Simulation summary

crystal; symmetry; case; method; remark; result; experiment
BaLu₂Se₃; P-3m1; -; WC; -; density of states N(E) averaged over approximately EF ± 0.2 eV 0.417 states/eV per atom; -
Sc₃ZrAs₂; P-4m2; -; HSE; -; density of states N(E) averaged over approximately EF ± 0.2 eV 0.520 states/eV per atom; -
SnB2TiO6; R-3; -1.6% biaxial strain in the (11-20) plane; r2SCAN+rVV10; -; computed E_gap 1.93 eV; -
Ti₄ZnPt; Cmmm; -; vdW-DF-cx; -; density of states N(E) averaged over approximately EF ± 0.4 eV 0.899 states/eV per atom; -
ScCo2Ag; P4/mmm; -; r²SCAN; -; lowest zone-centre optic mode frequency (negative when imaginary) 137.6 1/cm; -
SiTeS; Ima2; -; DFT-LDA; -; CBM effective mass 0.39 m0; -
NbGaF₆; P312; -; HSE; -; computed E_gap 4.16 eV; -
Ca₃SeC₃; P-6m2; -; SG4; -; static k value 17.5; -
NaAgGa₂O₄; R-3m; 1 + 1 superlattice; r²SCAN; -; median photon energy of the optical transitions 6.270 eV; -
InVO₄-V; -; -; HSE; -; computed minimum direct energy gap 3.046 eV; -
Cd4Al; Immm; -; SevenNet-l3i5 (machine-learned potential); doubtful: it relaxed to a cell whose proportions differ from the given one's by over 8%; lowest zone-centre optic mode frequency (negative when imaginary) 37.85 1/cm; -
AlBAs₂; P-4m2; +1.6% uniaxial strain along [001], other dimensions held; TPSSh; -; computed E_gap 1.22 eV; -
Rh2O3(II)-type In₂O₃; -; +1.5% uniaxial strain along [010]; DFT-LDA; -; computed E_gap 0.84 eV; unstrained In2O3 (Ia-3): band gap = 2.7 eV
Ga₃As₂Sb; P3m1; -; PET-OMat-S (machine-learned potential); -; "lattice thermal conductivity (κxx + κyy + κzz)/3 at 300 K 16.09 W/m·K; in-plane (⊥ c) lattice thermal conductivity at 300 K 17.39 W/m·K; phonon thermal conductivity along the c-axis at 300 K 13.48 W/m·K; mean phonon thermal conductivity κph at 300 K, excluding phonon-isotope scattering 16.37 W/m·K"; -
Ba₂Pt₂SnSbGe₄; Amm2; -; PET-OMat-S (machine-learned potential); without LO-TO splitting; top zone-centre optical mode 211 1/cm; -
TiZn₂; P-62m; -; r²SCAN; doubtful; ρ(300 K) 45.9 μΩ-cm; -
TaNb₂Au₆In₃; Cmmm; -; PET-OMAD-S (machine-learned potential); -; V/N 18.1 Å3/atom; -
AgAlS₂; R-3m; -; DD-RSH-CAM; -; computed E_gap 2.92 eV; AgAlS2 (I-42d): band gap = 3.13 eV (single crystal, room-temperature gap)
ZnSnBi₂; I-42d; -; GGA-PBEsol; -; density of states N(E) averaged over approximately EF ± 0.2 eV 0.105 states/eV per atom; -
ZnSnAsSb; Cc; -; HSEsol+SOC; -; computed minimum direct energy gap 0.212 eV; -
Na₂In₃Cl₅; C2/m; -; r2SCAN+SOC; -; V/N 27.7 Å3/atom; -
Co8Sn; I4/mmm; -; GGA-PBEsol; -; bulk elastic modulus 207 GPa; -
MgCdZnS₃; Cm; -; MS0; -; CBM effective mass 0.23 m0; -
SrCu₂Si₂; I4/mmm; -; GGA-PBEsol; -; formation energy from the elements -0.41 eV atom⁻¹; -
Zr₂NbNi₂; Immm; -; HSE; -; V/N 17.1 Å3/atom; -
RuPb₂; I4/mcm; -; r²SCAN; -; formation energy from the elements 0.22 eV atom⁻¹; -
CoInO₄; P2₁/c; on the lattice of IrInO4; HSE; -; largest atomic spin magnetic moment 0.750 Bohr magnetons; -
MgZn₅O₆; P-3m1; +1% uniaxial strain along [0001]; r²SCAN; -; static k value 21.6; -
Ta₈Al₂SiGe; P422; -; HSE; -; formation energy from the elements -0.42 eV atom⁻¹; -
SrHgSn; P6₃mc; -; r2SCAN+SOC; -; computed E_gap 0.00 eV; -
KLaO2; P63/mmc; -; MACE-MPA-0 (machine-learned potential); -; formation energy from the elements -2.79 eV atom⁻¹; -
ordered Ba₀.₅Sr₀.₅F; R-3m; -1.5% biaxial strain in the (0001) plane; r²SCAN; -; V/N 27.9 Å3/atom; -